Simulation summary

When wurtzite indium(III) arsenide (at 2 GPa) is calculated with hybrid DFT (HSE06), the calculated smallest direct gap is 0.396 eV. Measurements on InAs (wurtzite, P63mc) find a band gap of 0.48 eV (nanostructure, 10 K, polarized photocurrent spectroscopy).
When Na2SrV4O12 in P4/nbm (+1.5% uniaxial strain along [110]) is calculated with DFT (PBE), the calculated smallest direct gap is 3.002 eV.
We ran HSEsol on benitoite-type barium zirconium silicate and found that its calculated smallest direct gap is 6.427 eV.
When Pb2TiSiO6 in P4/mmm is calculated with DFT (PBEsol), the calculated smallest direct gap is 1.483 eV.